{"compound": "Ti2Ta5", "space_group": "I4/mmm", "system": "-2.4% biaxial strain in the (100) plane", "method": "r²SCAN", "cell parameter along the c axis [Å]": 22.23, "volumetric mass density [g/cm^3]": 13.50, "average nearest-neighbor distance [Å]": 2.829, "shortest Ti–neighbor distance in the first coordination shell [Å]": 2.812, "longest Ti bond length in the first coordination shell [Å]": 3.423, "ε_⊥ (normal to the (100) plane) [%]": 3.301}
{"compound": "MnCO₃", "space_group": "#13", "system": "FM configuration", "method": "PBEsol", "maximum local spin moment [Bohr magnetons]": 4.491, "experimental value": "MnCO3 (calcite, R-3c): ordered moment 5 μB (for Mn)"}
{"compound": "Pb₃ZnSSe₃", "space_group": "#38", "system": "P = 2 GPa", "method": "evGW0@r2SCAN", "theoretical VBM–CBM gap [eV]": 0.69}
{"compound": "Sc₃Co₂Ag₃", "space_group": "#189", "method": "SevenNet-l3i5 (machine-learned potential)", "mean atomic volume [Å³ per atom]": 17.6}
{"compound": "MnNiZn₆", "space_group": "#139", "method": "LDA", "remark": "doubtful: it includes the strain energy of another functional's geometry", "enthalpy of formation [eV/atom]": -0.05}
{"compound": "TaVPd₁₀", "space_group": "#12", "method": "PBEsol+DMFT", "largest long-lived d-shell local moment in the paramagnetic state [Bohr magnetons]": 1.696, "largest instantaneous d-shell magnetic moment [Bohr magnetons]": 2.415, "quasiparticle mass enhancement": 2.140}
{"compound": "Ca₂PtAu", "space_group": "#38", "system": "uniaxial strain ε = -1.2% along [100]", "method": "WC", "density of electronic states g(E) within roughly 0.2 eV on either side of the Fermi level [states/eV per atom]": 0.346, "mean magnitude of the group velocity on the Fermi surface [10⁵ m/s]": 6.805}
{"compound": "CaF2-type CoSi₂", "method": "rSCAN", "mean atomic volume [Å³ per atom]": 12.6, "experimental value": "volume 12.87 Å³/atom (diffraction)"}
{"compound": "ZnCdSe₄", "space_group": "#14", "system": "sheared by +4.5% between the [001] and [010] axes", "method": "PBEsol", "remark": "doubtful", "average electron effective mass [m0]": 0.28}
{"compound": "Fe₃CoPd₂Ni₆", "space_group": "#99", "system": "(110) biaxial strain, ε = +1%", "method": "HSEsol", "density of electronic states g(E) within roughly 0.4 eV on either side of the Fermi level [states/eV per atom]": 0.278, "degree of spin polarisation around E_F [%]": -23.79, "maximum local spin moment [Bohr magnetons]": 3.572}
{"compound": "Ni4Te3SO4", "space_group": "I4mm", "system": "spins ferromagnetic", "method": "PBEsol", "net magnetization [μ_B/atom]": 0.02}
{"compound": "LaHfNO₂", "space_group": "#51", "method": "PBEsol", "enthalpy of formation [eV/atom]": -2.86}